Calculated properties

According to HSE, ordered Cd0.75Hg0.25S (Amm2) (ε_biax = -0.75% in the (010) plane) has a computed minimum direct band gap of 1.771 eV, a median ħω of optical transitions of 6.709 eV, a strain energy per atom of 0.918 meV atom⁻¹ and a mean in-plane normal stress in the tension-positive convention of -0.628 GPa.
According to r²SCAN, β-GaCuO2 (under biaxial strain of -2.4% in the (010) plane, other dimensions fixed) has a computed minimum direct band gap of 0.215 eV. Experiment gives unstrained GaCuO2 (Pna21) a band gap of 1.47 eV (powder, diffuse reflectance absorption edge).